GW (G0W0@PBEsol) predicts that SnSSe (space group P-3m1, #164) (-2.4% biaxial strain in the (0001) plane, other dimensions held) has a calculated band gap Eg of 1.14 eV. As measured, SnSSe (alloy, P-3m1) has a band gap of 1.59 eV (nanostructure, diffuse reflectance).